Formula & Space group & Case & Method & Remark & Result & observed \\
\hline
3R-NbSe$_2$ & - & +1% (0001) biaxial strain & GFN1-xTB (tight binding) & doubtful: it relaxed to a cell whose proportions differ from the given one's by over 8% & lowest optical phonon at the zone centre (negative if imaginary) 89.59 cm⁻¹ & - \\
famatinite Cu$_3$S$_4$Sb & - & +2% strain applied along the [100] axis & SevenNet-l3i5 (machine-learned potential) & - & volume 19.9 Å³ per atom & unstrained Cu3S4Sb (I-42m): volume = 19.55 Å³/atom (diffraction) \\
Ag2InCl3 & Immm & - & MACE-MPA-0 (machine-learned potential) & - & volume 26.6 Å³ per atom & - \\
Sc2CH2 & P-3m1 & -0.5% biaxial strain in the (0001) plane & rMS-RPBEl & - & volume 11.0 Å³ per atom & - \\
stannite-type CuInMn$_2$Se$_4$ & - & -0.75% (001) biaxial strain & SevenNet-0 (machine-learned potential) & without LO-TO splitting & highest zone-center phonon frequency 197 cm⁻¹ & - \\
clausthalite (PbSe) & - & -1% (110) biaxial strain & DD-r2SCANH+SOC & doubtful: the gap is so narrow that the bands may be crossed or inverted & calculated smallest direct gap 0.096 eV & unstrained PbSe (rocksalt, Fm-3m): smallest direct gap = 0.29 eV (300 K) \\
fluorite-type H$_2$La & - & +2% (110) biaxial strain & MS-PBEl & - & density of states within about 0.2 eV of the Fermi level 0.314 states/eV per atom; mean Fermi velocity 5.210 10⁵ m/s; energy relative to the unstrained cell 4.707 meV/atom; mean in-plane stress, positive in tension 2.555 GPa & - \\
CrB-type SiY & Cmcm, orthorhombic & +1.5% (100) biaxial strain & DFT-HSE06 & - & density of states within about 0.2 eV of the Fermi level 0.428 states/eV per atom; mean Fermi velocity 5.533 10⁵ m/s; energy relative to the unstrained cell 5.724 meV/atom; mean in-plane stress, positive in tension 2.724 GPa & - \\